Simulation summary

Crystal, Symmetry, Case, experiment, Theory, Remark, Volume [Å³/atom]
quartz (SiO2), "P3221, no. 154", -, volume = 12.55 Å³/atom (diffraction), r2SCAN, doubtful, 13
tetragonal BaFe2As2, I4/mmm, +2.4% biaxial strain in the (001) plane, "unstrained BaFe2As2 (I4/mmm): volume = 20.43 Å³/atom (293 K, diffraction)", MACE-MPA-0 (machine-learned potential), -, 20
SrSc2TiO6, "R3, no. 146", -, -, RPBE, -, 13
Ta3TiVC5, I4mm, +2.25% uniaxial strain along [001], -, PBE, -, 11
BiMn2ScO6, "R3, no. 146", (0001) in-plane biaxial strain of -2.4%, -, PBE, -, 12
Fe2NiB3, "Cmcm, no. 63", -, -, MACE-MPA-0 (machine-learned potential), -, 8
HfZr3O8, I-42m, -1% uniaxial strain along [110], -, PBEsol, -, 11
NbAl2, "I4/mmm, no. 139", -, -, PBE, -, 16
Mg2TiSiO6, "R3, no. 146", (10-10) in-plane biaxial strain of -1.6%, -, r2SCAN, -, 9
MgInNH2, "P-6m2, no. 187", -, -, rev-vdW-DF2, -, 19
Cu2Al3, P-3m1, +0.8% biaxial strain in the (0001) plane, -, PBEsol, -, 15
ReSTe, R3m, -, ReSTe (F-43m): volume = 21.19 Å³/atom (diffraction), PBE+D3(BJ), -, 20
HfPdPb, "Cmcm, no. 63", P = 10 GPa, -, LDA, -, 18
InGaScAlO6, "Cm, no. 8", -, -, BLYP, -, 13
Sr3HfSn2O9, P4/mmm, -, -, CHGNet 0.3.0 (machine-learned potential), -, 14
4H-SiC, "P63mc, no. 186", (0001) in-plane biaxial strain of +3%, unstrained SiC (R3m): volume = 10.34 Å³/atom (diffraction), AM05, -, 11
CoAuAl3, P3m1, +2% uniaxial strain along [0001], -, MACE-MPA-0 (machine-learned potential), -, 15
VPtNi, "Imm2, no. 44", -2% uniaxial strain parallel to [100], -, PBEsol, -, 13
TiTa4NbC6, "P3m1, no. 156", +0.8% uniaxial strain parallel to [0001], -, PET-OMat-S (machine-learned potential), -, 11
alpha-LiAlO2, R-3m, -, "LiAlO2 (P41212): volume = 10.43 Å³/atom (345 K, diffraction)", PET-MAD-S 1.6 (machine-learned potential), -, 8
ZnMnSeTe, "R-3m, no. 166", -, -, PET-OMat-S (machine-learned potential), -, 22
Li2CO3, "P63/m, no. 176", -, Li2CO3 (C2/c): volume = 9.73 Å³/atom (diffraction), revPBE+D3, -, 9
Ti4AlSi3, "Pm, no. 6", (010) in-plane biaxial strain of -1.6%, -, PBEsol, -, 15
cubic perovskite PbVO3, -, spins antiparallel between neighbouring (111) planes, "PbVO3 (P4mm): volume = 13.45 Å³/atom (90 K, diffraction)", PBE, -, 12